DFT results

crystal	symmetry	case	expt.	functional	remark	maximum zone-center phonon frequency (no LO-TO splitting) [1/cm]
orthorhombic TaFeIrNi	Pmmm, no. 47	-	-	PBEsol	without LO-TO splitting	252
tetragonal Mg2ScTiIr2Zn2	P-4m2, no. 115	-	-	SevenNet-0 (machine-learned potential)	without LO-TO splitting	271
tetragonal Zn2SnMg2Se5	I4mm, no. 107	-	-	MACE-MPA-0 (machine-learned potential)	without LO-TO splitting	214
rhombohedral Fe2OsB3	R32, no. 155	-	-	PBEsol	without LO-TO splitting	711
tetragonal Ag2CdSiSe4	I-42m, no. 121	-	-	PET-MAD-S 1.6 (machine-learned potential)	without LO-TO splitting	399
monoclinic SnCo2SeS2	C2/m, no. 12	-	-	PBEsol	without LO-TO splitting	357
trigonal TaMo2S5Te	P3m1, no. 156	-	-	r²SCAN+D3(BJ)	without LO-TO splitting	453
hexagonal CsErS2	P63/mmc, no. 194	-	-	PET-OMat-S (machine-learned potential)	not the ground state; without LO-TO splitting	276
alpha-sodium monouranate	-	+1.5% shear strain between [010] and [100]	-	r2SCAN	without LO-TO splitting	761
tetragonal HfTi2Zn3	P4/mmm, no. 123	-	-	HSE06	without LO-TO splitting	247
PdS	P63/mmc	+2% biaxial strain in the (0001) plane, other dimensions held	unstrained PdS (tetragonal PdS, P42/m): highest zone-centre phonon 400.1 cm⁻¹ (ceramic, 10 K, Raman scattering)	MACE-MPA-0 (machine-learned potential)	without LO-TO splitting	187
tetragonal FeRh2Ga3	P4/mmm, no. 123	-	-	HSE06	without LO-TO splitting	281
tetragonal ZrVCu2Ga4	P4mm, no. 99	-	-	PET-OMat-S (machine-learned potential)	without LO-TO splitting	248
cubic RhPt3	Pm-3m, no. 221	-	-	HSE06	without LO-TO splitting	210
tetragonal LaCoGa6	P4/mmm, no. 123	-	-	PBEsol	without LO-TO splitting	265
CaInF6	Fm-3m	-	-	PET-MAD-S 1.6 (machine-learned potential)	without LO-TO splitting	540
cubic ScIrCoSi	F-43m, no. 216	-	-	PBEsol	without LO-TO splitting	322
orthorhombic RuAuNi4Si6	Pmm2, no. 25	-	-	SevenNet-l3i5 (machine-learned potential)	without LO-TO splitting	406
Hf4MgN2Te	P-6m2	-	-	SevenNet-0 (machine-learned potential)	without LO-TO splitting	413
PuAl2	P6/mmm	-	-	r2SCAN	not the ground state; doubtful: it relaxed to a cell whose proportions differ from the given one's by over 8%; without LO-TO splitting	353
MgIr2Ge2	Pmmn	-	-	PBEsol	without LO-TO splitting	325
tetragonal Ba5AgZn4	P4/mmm, no. 123	-	-	PET-MAD-S 1.6 (machine-learned potential)	without LO-TO splitting	112
trigonal VWZn	P3m1, no. 156	-	-	MACE-MPA-0 (machine-learned potential)	without LO-TO splitting	217
tetragonal SrPd2CdAl	I-4m2, no. 119	-	-	PET-OMat-S (machine-learned potential)	without LO-TO splitting	197
orthorhombic CdHg4S2Se3	Imm2, no. 44	-	-	PET-OMAD-S (machine-learned potential)	without LO-TO splitting	250
rhombohedral Cs2Rb2KCuBi2	R-3m, no. 166	-	-	MACE-MPA-0 (machine-learned potential)	without LO-TO splitting	179
tetragonal BaHfP2	P4/nmm, no. 129	-	-	PET-OMat-S (machine-learned potential)	without LO-TO splitting	393
hexagonal NiWAs2	P63/mmc, no. 194	-	-	PET-OMat-S (machine-learned potential)	without LO-TO splitting	254
rhombohedral Ta2CoNiSi2	R-3m, no. 166	-	-	PET-OMat-S (machine-learned potential)	without LO-TO splitting	336
tetragonal Ti2RuNiBi2	I-42d, no. 122	-	-	MACE-MPA-0 (machine-learned potential)	without LO-TO splitting	230
Ca2Fe2Cu	Immm	-	-	r2SCAN	not the ground state; without LO-TO splitting	256
tetragonal MnCdGe2As4	I-4, no. 82	-	-	MACE-MPA-0 (machine-learned potential)	without LO-TO splitting	236